## TlAs in P$\bar{1}$
r²SCAN+rVV10 results
E$_f$: 0.00 eV per atom

## ErTaO$_4$ (erbium orthotantalate) in C2/c
r²SCAN results
E$_f$: -3.59 eV per atom

## TaCo$_4$Al$_3$ in I4/mmm
r²SCAN results
E$_f$: -0.49 eV per atom

## Ta$_3$Zn$_2$N in P4$_1$32
r²SCAN results
E$_f$: -0.62 eV per atom

## CaGa4 in I4/mmm
r²SCAN+rVV10 results
E$_f$: -0.43 eV per atom

## Hf$_4$RuCu in F$\bar{4}$3m
r²SCAN results
E$_f$: -0.29 eV per atom

## LiCa$_2$CuN$_2$ in P4$_2$/mnm
r²SCAN results
E$_f$: -0.76 eV per atom

## Ca$_4$Ta$_6$O$_{19}$ in I23
r²SCAN+rVV10 results
E$_f$: -3.23 eV per atom

## Ca$_2$SnO$_4$ (dicalcium stannate) in Pbam
r²SCANh results
E$_f$: -2.73 eV per atom

## BaSBr in P2$_1$/c
r²SCAN results
E$_f$: -2.02 eV per atom

## Nb$_4$AlSb$_2$ in I4/mcm
r²SCAN results
E$_f$: -0.40 eV per atom

## V$_4$C$_3$ in Cmmm
r²SCAN results
E$_f$: -0.58 eV per atom

## double perovskite Ba2MgUO6
r²SCAN results
E$_f$: -3.31 eV per atom
experiment: formation enthalpy = -3245.9 kJ/mol, or -3.3641 eV/atom (perovskite type, 298.15 K, solution calorimetry)

## B2 ZrPd in Pm$\bar{3}$m
r²SCAN results
E$_f$: -0.58 eV per atom
experiment: ZrPd (Cm): formation enthalpy = -122.6 kJ/mol (high-temperature mixing calorimetry at 1400 K)

## ordered CuGa$_{0.125}$Al$_{0.875}$O$_2$ in R$\bar{3}$m
B3LYP results
E$_f$: -2.27 eV per atom

## CsCl-type ScPd
r²SCAN results
E$_f$: -0.91 eV per atom
experiment: formation enthalpy = -179 kJ/mol

## Y$_3$Co$_2$Ga$_9$ in Immm
r²SCAN results
E$_f$: -0.54 eV per atom

## C$_3$As$_4$ in P$\bar{4}$3m
r²SCAN results
E$_f$: 0.87 eV per atom

## BaBi2O4 in C2/m
r²SCAN results
E$_f$: -1.83 eV per atom

## NbSeOF$_7$ in Pnma
r²SCAN+rVV10 results
E$_f$: -2.62 eV per atom

## Mn$_4$Co$_5$Ga in R$\bar{3}$m
r²SCAN results
E$_f$: -0.16 eV per atom

## Mn$_7$F$_{16}$ in P$\bar{1}$
r²SCAN+U results
E$_f$: -2.87 eV per atom

## NaY(PO4)F in C2/m
HSE06 results
E$_f$: -3.09 eV per atom

## HfSi29N40 in Pm
r²SCAN results
E$_f$: -1.28 eV per atom

## Zr$_8$C$_4$O$_3$ in R$\bar{3}$m
LDA results
E$_f$: -1.80 eV per atom

## Sc$_7$Si$_2$Te$_2$ in Imm2
r²SCAN+rVV10 results
E$_f$: -0.89 eV per atom

## Zr$_3$CoSi$_3$ in C2/m
r²SCAN results
E$_f$: -0.92 eV per atom

## Pd$_5$B$_2$ in C2/c
r²SCAN results
E$_f$: -0.26 eV per atom
experiment: formation enthalpy = -179.3 kJ/mol (Mn5C2 type)

## Ni15Zn4Ge in P4/mmm
r²SCAN results
E$_f$: -0.13 eV per atom

## HgTe in F-43m
r²SCAN+rVV10 results
E$_f$: -0.17 eV per atom
experiment: formation enthalpy = -7.6 kcal/mol, or -0.165 eV/atom (298 K)

## Na$_{24}$LaEr$_7$Br$_{48}$ in P$\bar{1}$
r²SCAN+rVV10 results
E$_f$: -1.93 eV per atom

## MgZr4N5 in I4/m
LDA results
E$_f$: -1.99 eV per atom